DFT results

We ran HSE06 hybrid DFT on monoclinic Cd2 N3 Ta1 in No. 12 ([100] axis strained uniaxially by +1.6%) and found that its lattice constant a is 5.712 Å, its lattice constant b is 9.698 Å, its lattice constant c is 5.821 Å, its density is 9.846 g/cm³, its mean distance to the nearest neighbour is 2.173 Å and its shortest distance from N to its first shell of neighbours is 2.071 Å. When orthorhombic Mo1 Ru2 Si3 Zr3 in No. 38 ([001] axis strained uniaxially by -1.5%) is calculated with r2SCAN meta-GGA, the lattice constant a is 3.525 Å, the lattice constant b is 11.90 Å, the lattice constant c is 6.863 Å, the density is 7.565 g/cm³, the mean distance to the nearest neighbour is 2.577 Å and the shortest distance from Si to its first shell of neighbours is 2.442 Å. When triclinic C₂₀H₁₉NO₄ in No. 2 is calculated with rVV10, the lattice constant a is 9.242 Å, the lattice constant b is 9.885 Å, the lattice constant c is 10.81 Å, the density is 1.363 g/cm³, the mean distance to the nearest neighbour is 1.158 Å and the shortest distance from N to its first shell of neighbours is 1.029 Å. When Eu2CuAu3Ge4 in C222 is calculated with DFT (PBEsol), the lattice constant a is 6.102 Å, the lattice constant b is 10.37 Å, the lattice constant c is 6.106 Å, the density is 10.73 g/cm³ and the mean distance to the nearest neighbour is 2.646 Å. When CoPt2Ni5 in I4/mmm is calculated with DFT (PBEsol), the lattice constant a is 3.696 Å, the lattice constant c is 13.71 Å, the density is 13.17 g/cm³, the mean distance to the nearest neighbour is 2.473 Å, the shortest distance from Pt to its first shell of neighbours is 2.602 Å and the longest distance from Pt to its first shell of neighbours is 2.625 Å. When C14H22CuN4 in P-1 (at 0.5 GPa) is calculated with r2SCAN+D3(BJ) (remark: doubtful: two programs disagree under rVV10), the lattice constant a is 7.193 Å. In experiments on C14H22CuN4 (P-1), a = 7.916, b = 8.889, c = 10.77 Å (single crystal, 173 K, single-crystal diffraction, on the paper's own axes). We ran r2SCAN meta-GGA on cubic Al1 Ca6 O2 Sn1 in No. 225 and found that its lattice constant a is 9.652 Å, its density is 3.088 g/cm³, its mean distance to the nearest neighbour is 2.613 Å, its shortest distance from Sn to its first shell of neighbours is 3.413 Å and its longest distance from Sn to its first shell of neighbours is 3.413 Å. We ran r2SCAN meta-GGA on hexagonal Cd1 Ga2 Hf1 O6 in No. 187 and found that its lattice constant a is 3.402 Å, its lattice constant c is 12.70 Å, its density is 6.865 g/cm³ and its mean distance to the nearest neighbour is 2.012 Å. When monoclinic Ba5 C6 Y1 in No. 12 is calculated with DFT (PBEsol), the lattice constant a is 6.790 Å, the lattice constant b is 12.08 Å, the lattice constant c is 6.992 Å, the density is 5.243 g/cm³, the mean distance to the nearest neighbour is 2.582 Å and the β of the conventional cell is 110.6 °. We ran HSE06 hybrid DFT on tetragonal Cu2 Hg1 S4 Ti1 in No. 121 and found that its lattice constant a is 5.515 Å, its lattice constant c is 10.73 Å, its density is 5.125 g/cm³, its mean distance to the nearest neighbour is 2.324 Å, its shortest distance from Hg to its first shell of neighbours is 2.554 Å and its longest distance from Hg to its first shell of neighbours is 2.554 Å. We ran r2SCAN meta-GGA on orthorhombic S1 Sc3 in No. 63 ([010] axis strained uniaxially by +1.5%) and found that its lattice constant a is 3.518 Å, its lattice constant b is 11.12 Å, its lattice constant c is 8.284 Å, its density is 3.421 g/cm³, its mean distance to the nearest neighbour is 2.676 Å and its shortest distance from Sc to its first shell of neighbours is 2.673 Å. When monoclinic Cu2 Ge1 S2 Te2 Zn1 in No. 5 (biaxially strained by -1.2% in the (001) plane) is calculated with HSE06 hybrid DFT, the lattice constant a is 12.46 Å, the lattice constant b is 5.604 Å, the lattice constant c is 5.724 Å, the density is 5.378 g/cm³, the mean distance to the nearest neighbour is 2.368 Å and the shortest distance from Cu to its first shell of neighbours is 2.300 Å. When W3CrO12 in Cm (at 5 GPa) is calculated with r2SCAN meta-GGA, the lattice constant a is 10.50 Å, the lattice constant b is 10.54 Å, the lattice constant c is 3.845 Å, the density is 6.208 g/cm³, the mean distance to the nearest neighbour is 1.757 Å and the shortest distance from O to its first shell of neighbours is 1.597 Å. We ran r2SCAN meta-GGA on V4CuAgGa2 in Pm and found that its lattice constant a is 4.159 Å, its lattice constant b is 3.125 Å, its lattice constant c is 8.611 Å, its density is 7.651 g/cm³, its mean distance to the nearest neighbour is 2.560 Å and its β of the conventional cell is 93.58 °. We ran r2SCAN meta-GGA on monoclinic Cd1 Mg1 P4 Zn4 in No. 12 and found that its lattice constant a is 14.83 Å, its lattice constant b is 3.945 Å, its lattice constant c is 6.833 Å, its density is 4.879 g/cm³, its mean distance to the nearest neighbour is 2.483 Å and its β of the conventional cell is 117.3 °. When Ag2Mo2O7 in P-1 (+2% biaxial strain in the (100) plane) is calculated with HSE06 hybrid DFT, the lattice constant a is 5.991 Å, the lattice constant b is 7.888 Å, the lattice constant c is 7.853 Å, the density is 5.320 g/cm³, the mean distance to the nearest neighbour is 1.863 Å and the shortest distance from O to its first shell of neighbours is 1.693 Å. In experiments on Ag2Mo2O7 (P-1), a = 6.095, b = 7.501, c = 7.681 Å (single crystal, single-crystal XRD, on the paper's own axes).